| Formula | Symmetry | Case | Theory | Remark | Result | measured |
|---|---|---|---|---|---|---|
| WReO6 | P4/mmm | +3% biaxial strain in the (110) plane, other dimensions held | PBEsol | - | calculated bandgap 0.0 eV | - |
| CoIn$_{2}$TiN$_{4}$ | P-6m2, hexagonal | - | PBEsol | - | electronic density of states near the Fermi level (within about 0.2 eV) 0.317 states/eV per atom; spin polarization near the Fermi level -57.54 %; maximum atom-resolved spin moment 1.788 μB | - |
| NbMoSe$_{4}$ | - | 2D sheet | PBE | - | electron work function 5.5 eV | - |
| ordered Ta$_{0.5}$Nb$_{0.5}$ | R-3m, rhombohedral | - | PBEsol | - | electronic density of states near the Fermi level (within about 0.2 eV) 1.383 states/eV per atom; avg. Fermi velocity v$_{F}$ 4.673 10⁵ m/s | - |
| BaRuO$_{2}$S | P4/mmm, tetragonal | - | PBEsol | - | average volume per atom 16 Å^3/atom | - |
| ordered Hf$_{0.5}$Zr$_{0.5}$N | P4/mmm, tetragonal | at 6 GPa | PBE | without LO-TO splitting | ω$_{max}$(Γ) 533 cm-1 | - |
| B2 CoFe | - | - | RPBE | - | average volume per atom 12 Å^3/atom | volume = 11.66 Å³/atom (diffraction) |
| CoNi$_{7}$Si$_{3}$Ge | Pm, monoclinic | - | PET-OMat-S (machine-learned potential) | - | formation energy from the elements -0.5 eV atom⁻¹ | - |